Computed values

Ag₂In₂SF₆ (space group Fd-3m, cubic) by r2SCAN meta-GGA -> volume per atom 16.2 Å3/atom
BaGe₃ (space group I4/mmm, tetragonal) by r2SCAN+rVV10 -> shear modulus μ 38 GPa, Young modulus 92 GPa
UTaC2 (space group Pnma) by r2SCAN meta-GGA -> calculated VBM–CBM gap 0.00 eV
Cd2GeSiP4 (space group I-4) by DD-r2SCANH with spin-orbit coupling -> calculated VBM–CBM gap 2.10 eV
K₃Bi₃SnS₈ (space group R-3m, rhombohedral) by r2SCAN+rVV10 -> volume per atom 27.9 Å3/atom
PbTeI₆ (space group P-31c, trigonal) by r2SCAN meta-GGA -> net spin moment 0.00 μB per atom
LaIrO3 (space group Pnma), interstitial H by the study of a defect (r2SCAN, against HSE06's band edges) -> E_f(defect) at EF = (EV + EC)/2 for the most favorable chemical potentials 2.33 eV
MgHg4SeS4 (space group I-4) by a fit to the RPA's screening (on r2SCAN's bands) -> inverse screening length 1.18 Å⁻¹
Li3As (space group P63/mmc) by r2SCAN meta-GGA -> volume per atom 15.9 Å3/atom; vs lab value: volume 16.27 Å³/atom (diffraction)
Rb₁₇CuC₁₈O₁₈N₁₈ (space group C2, monoclinic) by HSE06 hybrid DFT -> calculated VBM–CBM gap 4.90 eV
ThSiTe (space group I4/mmm, tetragonal) by r2SCAN+rVV10 -> bulk modulus B0 81 GPa
Zr₃Ru₁₂AlC₄ (space group Cmmm, orthorhombic) by r2SCAN meta-GGA -> bulk modulus B0 275 GPa
Al₂Ge₂TeO₁₀ (space group P4₂/mnm, tetragonal), (100)-oriented surface by HSE06, as a correction to r2SCAN+rVV10 -> ionisation potential at the HSE06 level 9.64 eV, electron affinity (EA) from the HSE06 hybrid functional 5.89 eV
barium aluminum oxide (space group P-31m, trigonal) by r2SCANh -> calculated VBM–CBM gap 5.99 eV; vs lab value: BaAl2O4 (P63): optical gap 6.5 eV (roughly, at 10 K, by ultraviolet excitation spectroscopy, on a powder)
Li2CdAl4Te8 (space group C2), start: r²SCAN by GW (G₀W₀@r2SCAN) -> calculated VBM–CBM gap 2.91 eV
ordered WTe₀.₅Se₁.₅ (space group P-3m1, trigonal), elements: metals by r2SCAN+rVV10 -> minimum site-exchange energy of two unlike atoms 7.55 eV
Na₂PtCuSn₂ (space group P3m1, trigonal), (0001)-oriented surface by r2SCAN meta-GGA (remark: on the Na side of (0001), C next to Pt, O to Na and Sn) -> dissociation barrier of adsorbed CO₂ (r2SCAN) 1.45 eV, energy barrier for dissociating gaseous CO₂ on the surface (r²SCAN) 0.24 eV, final-state energy for CO₂ dissociation onto adjacent sites (r2SCAN) -0.24 eV, ETS for CO₂ dissociation in r2SCAN 0.24 eV
AlTaO4 (space group Pbcn), (111) surface by r2SCAN meta-GGA -> E_surf 1.48 J/m2
NaTeO₃F (space group P2₁/c, monoclinic), (011)-oriented surface by r2SCAN+rVV10 -> valence band maximum below the vacuum level 7.26 eV
Mg₃Sc₂GeS₄ (space group Cm, monoclinic) by HSEsol -> calculated VBM–CBM gap 1.02 eV
Sr2Ta2O7 (space group Cmcm) by HSE06 hybrid DFT -> net spin moment 0.00 μB per atom
LiReO₃ (space group P2/c, monoclinic) by r2SCAN meta-GGA -> calculated minimum direct band gap 0.25 eV
BaSrScGaSnO₃ (space group P4/nmm, tetragonal), (001)-oriented surface by r2SCAN meta-GGA -> E_surf 0.62 J/m2
RuPt (space group R-3m, rhombohedral) by r2SCAN meta-GGA -> bulk modulus B0 294 GPa